Calculated properties

Compound	Symmetry	Case	Method	Result	experiment
ordered Cd0.5Mg0.5Se	#156	-	GGA-PBEsol	enthalpy of formation -0.89 eV per atom	-
Cs2S3	#36	-	GGA-PBEsol	atomic volume 32.9 Å³ per atom	volume 34.21 Å³/atom (diffraction)
ordered In0.5Al0.5N	#156	+0.5% (0001) biaxial strain	revPBE	electron band mass 0.14 m₀	-
MoAs2	#12	strained +3.6% in shear between [001] and [010]	PET-MAD-S 1.6 (machine-learned potential)	energy relative to the unstrained structure 5.794 meV atom⁻¹; stress in shear 2.958 GPa	-